First-principles data

C₂₂H₂₆CdN₄O₆ (C2) / r²SCAN+rVV10 / elastic constant (C46) 1.3 GPa
Mg₂Au₅Ga (I4/mmm) / DFT (r2SCAN) / interband ε2 (3 eV) 8.0 / interband ε2 (5 eV) 4.0
Y₂Cu₅Zn₅ (Pmmm) / DFT (r2SCAN) / interband ε2 (0.5 eV) 110 / interband ε2 (0.75 eV) 59 / interband ε2 (1 eV) 33 / interband ε2 (1.25 eV) 24 / interband ε2 (1.5 eV) 14 / interband ε2 (2 eV) 7.7
Ce2AsBr2 (P-3m1) / r²SCAN+rVV10 / volume 31.4 Å³/atom
C₁₆H₁₂N₄O₄Zn (C2/c) / r²SCAN+rVV10 / mean Bader charge (Zn) 1.32 e / mean Bader charge (C) 0.48 e / mean Bader charge (O) -1.26 e / mean Bader charge (N) -1.35 e / mean Bader charge (H) 0.13 e
Ba₂Ru₃O₁₀ (C2/m) / DFT (r2SCAN) / mean Bader basin volume (Ba) 21.9 Å³ / mean Bader basin volume (Ru) 9.7 Å³ / mean Bader basin volume (O) 12.2 Å³
Y₄AsS₂ (C2/m) / DFT (r2SCAN) / formation energy -1.73 eV/atom
KAlP₄O₁₂ (C2/m) / r²SCAN shifted to the HSE06 gap / refractive index at long wavelengths 1.51 / electronic permittivity 2.29 / refractive index at 589 nm 1.52 / birefringence at long wavelengths 0.013 / birefringence at 589 nm 0.013 / Abbe number 87
V₃Ru₄Ge (Pmmm) / DFT (r2SCAN) / absorption of a small sphere in water (400 to 700 nm) 7.4 μm²/μm³ / absorption of a small sphere in water (700 to 1350 nm) 3.2 μm²/μm³
Mg₂ZrNi₉ (R3̄m) / DFT (r2SCAN) / elastic constant (C11) 277 GPa / elastic constant (C12) 124 GPa / elastic constant (C13) 96.2 GPa / elastic constant (C33) 297 GPa / elastic constant (C44) 68.1 GPa / elastic constant (C14) 12.0 GPa
NaCa2OsO6 (P21/c) / DFT (r2SCAN) / formation energy -2.18 eV/atom
SrTa₂O₆ (C2/m) / hybrid DFT (HSE06) / computed least direct gap 5.80 eV / computed band gap with spin-orbit coupling 5.80 eV / computed least direct gap with spin-orbit coupling 5.80 eV [measured: SrTa2O6 (orthorhombic, Pnma): band gap = 4.4 eV]
PtSeS (R3̄m) / hybrid DFT (HSE06) / computed band gap 1.12 eV
Ti₃ZnB₄ (Pmmm) / DFT (r2SCAN) / unscreened plasma energy of free electrons 2.85 eV / least unscreened plasma energy over polarisations 2.13 eV / lowest plasmon 19.89 eV / sunlight absorbed by an opaque piece 46 % / daylight through a 10 nm film 24 % / width of hyperbolic range 0.00 eV
Sr₁₂Au₆In (Im3̄) / DFT (r2SCAN) / formation energy -0.57 eV/atom
Rb₂ZrTeS₂ (Cmcm) / r²SCAN+rVV10 shifted to the HSE06 gap / refractive index at 589 nm (along a) 2.30 / refractive index at 589 nm (along b) 2.59 / refractive index at 589 nm (along c) 2.62
Y₂NiCu₄Ga₃ (P4̄m2) / DFT (r2SCAN) / field gradient Vzz (Y) 1.88 ×10²¹ V/m² / field gradient's asymmetry (Y) 0.10 / field gradient Vzz (Ni) -0.42 ×10²¹ V/m² / field gradient's asymmetry (Ni) 0.00 / quadrupole coupling size (Ni) 1.63 MHz / highest NQR line (Ni) 0.814 MHz
NbO-type WN / DFT (r2SCAN) / bulk modulus 374 GPa [measured: WN (P-6m2): bulk modulus = 342 GPa (powder, hydrostatic volume compression)]
YPd₂Al (P6₃/mmc) / DFT (r2SCAN) / mean Bader charge (Y) 1.77 e / mean Bader charge (Pd) -1.60 e / mean Bader charge (Al) 1.44 e
K2NiSb2 (Cmcm) / r²SCAN+rVV10 / volume 30.3 Å³/atom
NaEu(C2O4)(SO3)·3H2O (P-1) / r²SCAN+rVV10 / mean Bader charge (Na) 0.89 e / mean Bader charge (Eu) 2.20 e / mean Bader charge (H) 0.63 e / mean Bader charge (C) 1.75 e / mean Bader charge (S) 2.64 e / mean Bader charge (O) -1.30 e
Ta₅Ge (Cmmm) / DFT (r2SCAN) / mean Bader basin volume (Ta) 17.2 Å³ / mean Bader basin volume (Ge) 18.8 Å³
CaAg₂Au₄Ga (R3̄m) / DFT (r2SCAN) / reflectance (450 nm) 73 % / reflectance (550 nm) 72 % / reflectance (633 nm) 73 % / reflectance (650 nm) 73 %
RbTl4Cl5 (Immm) / r²SCAN+rVV10 / nearest neighbours (Tl–Cl) 3.17 Å / nearest neighbours (Rb–Cl) 3.20 Å